3C-AlN, (110) plane strained biaxially by -1.6% / DFT (PBE) / density 3.271 g/cm3 / mean NN distance 1.884 Å / shortest center-to-vertex distance in the N coordination polyhedron 1.884 Å / maximum distance from N to its first-shell neighbors 1.897 Å / relative change in the (110) interplanar spacing 0.821 % [experimental value: unstrained AlN (point group 6mm, P63mc): density = 3.26 g/cm³]
cubic Cu3SbS4 (I-43m, #217) / DFT (r2SCAN) / density 5.096 g/cm3 / mean NN distance 2.477 Å / length of lattice vector a 6.597 Å / mean distance between the copper site and the 4 closest atoms 2.726 Å [experimental value: Cu3SbS4 (famatinite, I-42m): density = 4.635 g/cm³ (300 K)]
hexagonal Pb2FeLi6 (P-62m, #189) / DFT (PBEsol) / density 5.071 g/cm3 / mean NN distance 2.817 Å / length of lattice vector a 8.142 Å / lattice parameter c 2.920 Å / mean distance between the iron site and the 11 closest atoms 2.812 Å
trigonal Pb7Sn5Si4 (P3m1, #156) / DFT (PBEsol) / density 6.771 g/cm3 / mean NN distance 2.728 Å / length of lattice vector a 4.480 Å / lattice parameter c 30.43 Å / mean distance between the lead site and the 4 closest atoms 2.859 Å
L12 Ni3Ge (Pm-3m) / DFT (PBEsol) / density 9.422 g/cm3 / mean NN distance 2.493 Å / length of lattice vector a 3.526 Å / mean distance between the germanium site and the 12 closest atoms 2.493 Å [experimental value: a = 3.567 Å (Cu3Au type)]
rhombohedral Zn3NbLi4O8 (R-3m, #166) / DFT (PBEsol) / density 4.916 g/cm3 / mean NN distance 2.030 Å / length of lattice vector a 5.991 Å / lattice parameter c 14.50 Å / mean radius of the first coordination shell around the zinc site 2.078 Å
tetragonal GeBi2S2Te2 (I-4m2, #119) / DFT (r2SCAN) / density 6.427 g/cm3 / mean NN distance 2.889 Å / length of lattice vector a 5.899 Å / lattice parameter c 12.03 Å / mean distance between the bismuth site and the 6 closest atoms 2.958 Å
K2TaVO6 (P4/mmm) / DFT (PBE) / density 5.524 g/cm3 / mean NN distance 2.096 Å / length of lattice vector a 3.950 Å / lattice parameter c 7.824 Å / mean distance between the vanadium site and the 6 closest atoms 1.945 Å
hexagonal SnO2 (P6_222, #180) / DFT (PBEsol) / density 3.688 g/cm3 / mean NN distance 1.933 Å / length of lattice vector a 5.978 Å / lattice parameter c 6.578 Å / mean distance between the tin site and the 4 closest atoms 1.933 Å [experimental value: SnO2 (cassiterite, P42/mnm): density = 6.992 g/cm³ (299 K, X-ray diffraction)]
monoclinic NbLaO4 (P2/c, #13) / DFT (PBE) / density 5.852 g/cm3 / mean NN distance 2.003 Å / length of lattice vector a 5.312 Å / b 5.755 Å / lattice parameter c 5.520 Å / β (conventional cell) 95.85 ° [experimental value: NbLaO4 (monoclinic, C2/c): density = 5.906 g/cm³ (powder, X-ray density, XRD unit cell)]
HgAl2S4 (I-4) / DFT (r2SCAN) / density 3.994 g/cm3 / mean NN distance 2.302 Å / length of lattice vector a 5.579 Å / lattice parameter c 10.22 Å / mean distance between the aluminum site and the 4 closest atoms 2.258 Å [experimental value: density = 4.11 g/cm³ (tetragonal, chalcopyrite type, X-ray density), a = 5.488, c = 10.26 Å (defect chalcopyrite, 298 K)]
tetragonal Hf2SrPbO6 (P4mm, #99) / DFT (PBE) / density 8.561 g/cm3 / mean NN distance 2.172 Å / length of lattice vector a 4.148 Å / lattice parameter c 8.430 Å / mean distance between the hafnium site and the 6 closest atoms 2.092 Å
monoclinic Ti2Ni3PtSi2 (Pm, #6) / DFT (PBE) / density 8.228 g/cm3 / mean NN distance 2.447 Å / length of lattice vector a 4.754 Å / b 4.055 Å / lattice parameter c 5.507 Å / β (conventional cell) 96.06 °
rhombohedral ordered In0.8Al0.2N (R3m, #160) / DFT (PBEsol) / density 6.381 g/cm3 / mean NN distance 2.072 Å / length of lattice vector a 3.438 Å / lattice parameter c 42.43 Å / mean distance between the nitrogen site and the 4 closest atoms 2.113 Å
orthorhombic WTa (Cmmm, #65) / DFT (PBE) / density 17.77 g/cm3 / mean NN distance 2.796 Å / length of lattice vector a 3.240 Å / b 4.616 Å / lattice parameter c 4.558 Å / mean distance between the tantalum site and the 8 closest atoms 2.808 Å
tetragonal Nb2PbBaO6 (P4mm, #99) / DFT (PBEsol) / density 7.751 g/cm3 / mean NN distance 2.176 Å / length of lattice vector a 5.753 Å / lattice parameter c 4.054 Å / mean distance between the niobium site and the 6 closest atoms 2.032 Å
hexagonal YN (P6_3/mmc, #194) / DFT (PBEsol) / density 5.099 g/cm3 / mean NN distance 2.303 Å / length of lattice vector a 3.989 Å / lattice parameter c 4.864 Å / shortest Y nearest-neighbor distance 2.303 Å [experimental value: YN (Fm-3m): density = 5.89 g/cm³ (X-ray density)]
tetragonal Co4MgO5 (I-4, #82) / DFT (PBEsol) / density 5.162 g/cm3 / mean NN distance 1.911 Å / length of lattice vector a 6.989 Å / lattice parameter c 4.479 Å / mean distance between the cobalt site and the 4 closest atoms 1.943 Å
monoclinic ordered In0.5Sc0.5N (C2/m, #12) / DFT (PBE) / density 6.332 g/cm3 / mean NN distance 2.280 Å / length of lattice vector a 10.82 Å / b 3.270 Å / lattice parameter c 5.639 Å / β (conventional cell) 99.25 °
hexagonal TaMo3S8 (P-6m2, #187) / PBE+D3(BJ) / density 5.694 g/cm3 / mean NN distance 2.417 Å / length of lattice vector a 3.189 Å / lattice parameter c 24.02 Å / mean distance between the tantalum site and the 6 closest atoms 2.444 Å
SnReSe4 (P-6m2) / PBE+D3(BJ) / density 7.714 g/cm3 / mean NN distance 2.635 Å / length of lattice vector a 3.568 Å / lattice parameter c 12.12 Å / mean distance between the tin site and the 6 closest atoms 2.716 Å
tetragonal ordered GaSb0.25As0.5P0.25 (P-42m, #111) / DFT (PBEsol) / density 5.158 g/cm3 / mean NN distance 2.441 Å / length of lattice vector a 5.723 Å / lattice parameter c 5.715 Å / mean distance between the gallium site and the 4 closest atoms 2.479 Å
tausonite (TiSrO3), (001) plane strained biaxially by +1.6% / DFT (PBE) / density 4.867 g/cm3 / mean NN distance 2.141 Å / shortest center-to-vertex distance in the O coordination polyhedron 1.952 Å / maximum distance from O to its first-shell neighbors 2.002 Å / relative change in the (001) interplanar spacing -0.944 % [experimental value: unstrained TiSrO3 (Pm-3m): density = 5.13 g/cm³ (specific gravity)]
hexagonal TaN (P6_3/mmc, #194) / DFT (PBEsol) / density 15.47 g/cm3 / mean NN distance 2.198 Å / length of lattice vector a 2.946 Å / lattice parameter c 5.565 Å / mean distance between the tantalum site and the 6 closest atoms 2.198 Å [experimental value: a = 3.048, c = 4.918 Å (diffraction); TaN (hexagonal, P-62m): density = 14.1 g/cm³ (directly measured, not X-ray density)]
cubic AuMg2Ge (F-43m, #216) / DFT (r2SCAN) / density 7.152 g/cm3 / mean NN distance 2.884 Å / length of lattice vector a 6.661 Å / mean distance between the gold site and the 8 closest atoms 2.884 Å
tetragonal TaLaO4 (P-4m2, #115) / DFT-LDA / density 8.873 g/cm3 / mean NN distance 2.145 Å / length of lattice vector a 3.570 Å / lattice parameter c 5.637 Å / mean distance between the lanthanum site and the 4 closest atoms 2.276 Å
tetragonal PbZnLu6C2 (P4/mmm, #123) / DFT (PBEsol) / density 10.78 g/cm3 / mean NN distance 2.534 Å / length of lattice vector a 4.696 Å / lattice parameter c 9.404 Å / mean distance between the lead site and the 12 closest atoms 3.373 Å
CsI3 (I4/mmm) / DFT (PBEsol) / density 5.214 g/cm3 / mean NN distance 3.493 Å / length of lattice vector a 4.940 Å / lattice parameter c 13.41 Å / mean distance between the cesium site and the 4 closest atoms 3.493 Å [experimental value: CsI3 (orthorhombic, Pnma): density = 4.47 g/cm³ (298 K)]
orthorhombic CuSe2NbO7 (Cmcm, #63) / r2SCAN+D3(BJ) / density 4.895 g/cm3 / mean NN distance 1.800 Å / length of lattice vector a 10.83 Å / b 7.436 Å / lattice parameter c 7.186 Å / mean distance between the copper site and the 4 closest atoms 2.236 Å
MgZnTi2O6 (Cm) / DFT (PBEsol) / density 4.064 g/cm3 / mean NN distance 1.854 Å / length of lattice vector a 12.79 Å / b 3.167 Å / lattice parameter c 5.802 Å / β (conventional cell) 101.9 °
rhombohedral LiAsO3 (R-3c, #167) / DFT (PBEsol) / density 3.919 g/cm3 / mean NN distance 1.755 Å / length of lattice vector a 5.115 Å / lattice parameter c 14.57 Å [experimental value: LiAsO3 (C2/c): density = 3.66 g/cm³ (single crystal, pycnometry)]
nickeline (NiAs) / DFT (PBEsol) / density 7.989 g/cm3 / mean NN distance 2.419 Å / length of lattice vector a 3.601 Å / lattice parameter c 4.946 Å / mean distance between the arsenic site and the 6 closest atoms 2.419 Å [experimental value: density = 7.57 g/cm³ (hexagonal), a = 3.6, c = 5 Å (NiAs type)]